Computed values

Task: estimate the HSE06 result for ZnAsP (space group C2).
Answer: maximum zone-centre phonon frequency ω<sub>max</sub> of the modelled cell 395.0 cm^-1

Task: estimate the HSE06 result for GaAl<sub>3</sub>PN<sub>2</sub>As (space group Pm).
Answer: maximum zone-centre phonon frequency ω<sub>max</sub> of the modelled cell 696.2 cm^-1 and enthalpy of mixing ΔH<sub>mix</sub> from the Pm end members GaAl<sub>3</sub>N<sub>3</sub>As and GaAl<sub>3</sub>P<sub>3</sub>As 10.91 meV atom⁻¹

Task: estimate the HSE06 result for Ba<sub>2</sub>CaSeO<sub>6</sub> (space group Fm-3m).
Answer: maximum zone-centre phonon frequency ω<sub>max</sub> of the modelled cell 740.0 cm^-1 and enthalpy of mixing ΔH<sub>mix</sub> from the R-3 end members Ba<sub>3</sub>SeO<sub>6</sub> and Ca<sub>3</sub>SeO<sub>6</sub> -100.6 meV atom⁻¹

Q: What does HSE06 give for YSbO<sub>3</sub> (space group R3m)?
A: The maximum zone-centre phonon frequency ω<sub>max</sub> of the modelled cell is 730.4 cm^-1.

Q: What does PET-OMAD-S (machine-learned potential) give for SrCaAuSb (space group I-4m2)?
A: The maximum zone-centre phonon frequency ω<sub>max</sub> of the modelled cell is 186.8 cm^-1 and the enthalpy of mixing ΔH<sub>mix</sub> from the Fm-3m end members Sr<sub>2</sub>AuSb and Ca<sub>2</sub>AuSb is 11.80 meV atom⁻¹.

Q: What does r2SCAN give for YCu (space group Pm-3m)?
A: The maximum zone-centre phonon frequency ω<sub>max</sub> of the modelled cell is 168.2 cm^-1, the VRH Poisson's ratio is 0.286, the longitudinal wave speed c<sub>L</sub> in a polycrystal is 4.515 km/s, the polycrystalline shear wave velocity is 2.470 km/s and the θ<sub>D</sub> from elastic constants is 298.3 K.
Measurements on YCu (Pm-3m) find a Poisson's ratio of 0.3 (from measured elastic constants). Measurements on YCu (Pnma) find a Debye temperature of 260 K (calorimetric, calorimetry 2-80 K).

Q: What does PET-OMAD-S (machine-learned potential) give for YGe<sub>2</sub> (space group Fddd)?
A: The maximum zone-centre phonon frequency ω<sub>max</sub> of the modelled cell is 233.6 cm^-1.

Q: What does PBEsol give for B<sub>2</sub>AlInPAs<sub>3</sub> (space group Cm)?
A: The maximum zone-centre phonon frequency ω<sub>max</sub> of the modelled cell is 667.0 cm^-1 and the enthalpy of mixing ΔH<sub>mix</sub> from the Cm end members B<sub>2</sub>Al<sub>2</sub>PAs<sub>3</sub> and B<sub>2</sub>In<sub>2</sub>PAs<sub>3</sub> is 3.169 meV atom⁻¹.

Q: What does r2SCAN give for NiCu<sub>2</sub>Ag (space group P2/m) (remark: doubtful)?
A: The maximum zone-centre phonon frequency ω<sub>max</sub> of the modelled cell is 265.8 cm^-1 and the enthalpy of mixing ΔH<sub>mix</sub> from the R-3m end members NiCu<sub>3</sub> and NiAg<sub>3</sub> is 99.58 meV atom⁻¹.

Q: What does r2SCAN give for ZnPbP<sub>2</sub> (space group I-42d)?
A: The maximum zone-centre phonon frequency ω<sub>max</sub> of the modelled cell is 333.2 cm^-1.

Q: What does r2SCAN+D3(BJ) give for SiSeS (space group P2/m)?
A: The maximum zone-centre phonon frequency ω<sub>max</sub> of the modelled cell is 527.8 cm^-1 and the enthalpy of mixing ΔH<sub>mix</sub> from the P-3m1 end members SiS<sub>2</sub> and SiSe<sub>2</sub> is 16.24 meV atom⁻¹.

Q: What does MACE-MPA-0+D3(BJ) (machine-learned potential) give for La<sub>2</sub>GaCu<sub>3</sub>O<sub>6</sub> (space group C2/m)?
A: The maximum zone-centre phonon frequency ω<sub>max</sub> of the modelled cell is 662.4 cm^-1.

Task: estimate the r2SCAN result for Si<sub>5</sub>Ge (space group P3m1).
Answer: maximum zone-centre phonon frequency ω<sub>max</sub> of the modelled cell 506.6 cm^-1

Q: What does r2SCAN+D3(BJ)-ATM give for Cs<sub>2</sub>Na<sub>2</sub>MgZnO<sub>4</sub> (space group C2)?
A: The maximum zone-centre phonon frequency ω<sub>max</sub> of the modelled cell is 540.2 cm^-1 and the enthalpy of mixing ΔH<sub>mix</sub> from the C2/c end members CsNaZnO<sub>2</sub> and CsNaMgO<sub>2</sub> is -2.508 meV atom⁻¹.

Q: What does PET-MAD-S 1.6 (machine-learned potential) give for ZrTiSi<sub>2</sub> (space group Amm2)?
A: The maximum zone-centre phonon frequency ω<sub>max</sub> of the modelled cell is 449.1 cm^-1 and the enthalpy of mixing ΔH<sub>mix</sub> from the Cmcm end members ZrSi and TiSi is 38.73 meV atom⁻¹.

Q: What does r2SCAN give for LaNiGe<sub>3</sub> (space group I4mm)?
A: The maximum zone-centre phonon frequency ω<sub>max</sub> of the modelled cell is 250.7 cm^-1.

Q: What does HSE06 give for AgInSTe (space group I2<sub>1</sub>2<sub>1</sub>2<sub>1</sub>)?
A: The maximum zone-centre phonon frequency ω<sub>max</sub> of the modelled cell is 294.4 cm^-1.

Task: estimate the MACE-MPA-0+D3(BJ) (machine-learned potential) result for Zr<sub>3</sub>S<sub>4</sub>Se<sub>2</sub> (space group P31m).
Answer: maximum zone-centre phonon frequency ω<sub>max</sub> of the modelled cell 306.0 cm^-1

Task: estimate the HSE06 result for K2I3Br (space group C2/m).
Answer: maximum zone-centre phonon frequency ω<sub>max</sub> of the modelled cell 166.2 cm^-1

Q: What does HSE06 give for BaSr<sub>2</sub>CaTe<sub>4</sub> (space group Cmmm)?
A: The maximum zone-centre phonon frequency ω<sub>max</sub> of the modelled cell is 175.1 cm^-1 and the enthalpy of mixing ΔH<sub>mix</sub> from the Cmmm end members Ba<sub>3</sub>CaTe<sub>4</sub> and Sr<sub>3</sub>CaTe<sub>4</sub> is -3.925 meV atom⁻¹.

Q: What does r2SCAN give for lanthanum yttrium oxide (space group R-3)?
A: The maximum zone-centre phonon frequency ω<sub>max</sub> of the modelled cell is 554.3 cm^-1.

Task: estimate the r2SCAN+D3(BJ) result for tetragonal lanthanum oxyfluoride.
Answer: maximum zone-centre phonon frequency ω<sub>max</sub> of the modelled cell 541.3 cm^-1

Q: What does MACE-MPA-0 (machine-learned potential) give for YPbGe (space group Pm)?
A: The maximum zone-centre phonon frequency ω<sub>max</sub> of the modelled cell is 163.0 cm^-1 and the enthalpy of mixing ΔH<sub>mix</sub> from the Cmcm end members YGe<sub>2</sub> and YPb<sub>2</sub> is 86.76 meV atom⁻¹.

Task: estimate the HSE06 result for Al<sub>2</sub>B<sub>2</sub>As<sub>3</sub>P (space group Pm).
Answer: maximum zone-centre phonon frequency ω<sub>max</sub> of the modelled cell 658.3 cm^-1 and enthalpy of mixing ΔH<sub>mix</sub> from the Pmn21 end members AlBP<sub>2</sub> and AlBAs<sub>2</sub> 29.87 meV atom⁻¹